DFT results

crystal; symmetry; case; method; remark; net magnetic moment μ [μ_B/atom]; experimental value
cubic FeMnO6Sr2; Fm-3m; under 2.5 GPa; DFT-PBE; -; 0.70; -
tetragonal O2V; I4/mmm; uniaxially strained by +3% along [001]; DFT-PBEsol; -; 0.32; -
InGaCuO4; R3m; -; DFT-PBEsol; -; 0.14; -
LiGdOS; P4/nmm; -1% biaxial strain in the (001) plane; DFT-PBE; -; 1.75; -
Sr2TiFeO6; Fm-3m; -; LAK; doubtful; 0.40; -
orthorhombic AuNa4NiO5; Cmcm; -; PBE+U; -; 0.00; -
cubic CsH6MnRb; F-43m; -; SCAN; -; 0.33; -
orthorhombic B2CoFe3; Fmm2; -; PBE+rVV10L; -; 1.06; -
MnCuSSe; -; sheet; DFT-HSE06; not the ground state; 1.00; -
AgRu3; Pm-3m; -; DFT-r2SCAN; -; 0.98; -
CrTi3MoN5; I4mm; -; DFT-PBEsol; not the ground state; 0.21; -
rhombohedral FeNi; R-3m; biaxially strained by +0.5% in the (0001) plane; DFT-PBE; -; 1.55; unstrained Fe0.5Ni0.5 (alloy, Fm-3m): saturation moment per atom 1.69 μB (experimental value quoted from Swartzendruber et al.)
rhombohedral Mn3NSn; R-3m; biaxially strained by +2.4% in the (0001) plane, cell otherwise fixed; DFT (LDA); -; 0.00; unstrained Mn3NSn (perovskite, Pm-3m): saturation moment per atom 0.396 μB (ferromagnetic, per Mn atom)
orthorhombic Co2NiTa; Pmm2; -; DFT-PBE; -; 0.56; -
orthorhombic B2CoMn; Pmn2_1; under uniaxial strain of +1% in the [100] direction, other dimensions fixed; DFT (LDA); -; 0.49; unstrained Co0.5Mn0.5B (alloy, Pnma): saturation moment per atom 0.4245 μB (VSM)
C14 Laves phase Mn2Th; P6_3/mmc; -; DFT (LDA); -; 1.46; -
Cl3Ti; -; freestanding sheet; r2SCAN+rVV10; -; 0.25; -
tetragonal LaNa2NdO4; I-4m2; -; DFT-PBEsol; -; 0.38; -
ferberite (FeWO4); P2/c; +2% uniaxial strain along [001], other dimensions held; DFT-PBEsol; -; 0.67; -
tetragonal Mn6N2PtRu; P4/mmm; biaxially strained by -1.5% in the (001) plane; DFT-PBE; doubtful; 1.01; -
Fe2PdNi; P4/mmm; +3% biaxial strain in the (001) plane; DFT-PBEsol; -; 1.65; -
triclinic FeMgO6Ti2; P1; -; DFT-r2SCAN; -; 0.00; -
cubic AuCoCuIn; F-43m; -; DFT-r2SCAN; -; 0.42; -
tetragonal Ba2La2MnO6; I4/mmm; -; rSCAN; -; 0.40; -